Simulation summary

PBE gives the (11-20) h-MgO surface (3.5 Å thick film) a specific surface energy of 1.13 J m-2. Measurements on MgO (Fm-3m) find a mean surface energy of 1 J/m² (298 K).

r2SCAN gives a neutral Sn-on-Na antisite in NaSnP in P63mc (24-atom cell) an average nearest-neighbor outward relaxation at the defect site of -0.079 Å and a largest host-atom relaxation distance of 0.082 Å.

r2SCAN gives the (111) fluorite-type Ga2Au surface (10.5 Å thick film) (remark: doubtful: it includes the strain energy of another functional's geometry) a specific surface energy of 0.75 J m-2.

PW91 predicts that Li substituting for Zn in MgZnO2 in P4/mmm (under -1.5% of biaxial strain in the (001) plane, 1 in 8) has a computed largest energy gap near the Fermi level of 2.320 eV and a computed energy separation between the highest filled and lowest empty states of 0.000 eV. In the lab, MgZnO2 (alloy, P63mc) shows a band gap of 4.5 eV (film).

PBEsol gives the (100) tetragonal CuZrSi2 surface in P4/nmm (3.7 Å thick film) an average nearest-neighbor distance ⟨d_NN⟩ of 2.364 Å, a film thickness (nucleus to nucleus) of 2.822 Å and a separation of the closest pair of atoms of 2.219 Å.

PBEsol gives a (110) slab of CdS (film thickness ~10 Å) an a of 4.124 Å, a b-axis length of 5.833 Å, an average nearest-neighbor distance ⟨d_NN⟩ of 2.484 Å and a thickness between the outermost atoms of 8.567 Å.

PBEsol predicts that the (001) surface of ZrGe in Fm-3m (5.4 Å film) has a computed E_gap of 0.00 eV. As measured, bulk ZrGe (Pnma) has a band gap of 0 eV (metallic, no gap).

RPBE predicts that the (10-10) trigonal CuCo surface in P-3m1 (4.4 Å thick film) has a work function Φ of 4.48 eV.

HSE06@PBE predicts that the (010) monoclinic InGa3N4 surface in Cm (5.0 Å thick film) has a computed direct gap E_g,dir of 1.833 eV. In the lab, InGa3N4 (alloy, P63mc) shows a band gap of 2.55 eV (film, 105 nm, 295 K, optical transmission).

PBEsol gives the (110) tetragonal NiMo surface in P4/mmm (9.2 Å thick film) a D(E) averaged from about 0.2 eV below to about 0.2 eV above E_F of 1.021 states/eV per atom.

PBE gives the (110) monoclinic MoTi surface in C2/m (9.8 Å thick film) (remark: doubtful: it includes the strain energy of another functional's geometry) a specific surface energy of 2.35 J m-2.

PBE0@PBE gives the (100) monoclinic GeSi2 surface in C2/m (slab thickness 11.7 Å, H-passivated) an ionisation energy of 5.27 eV.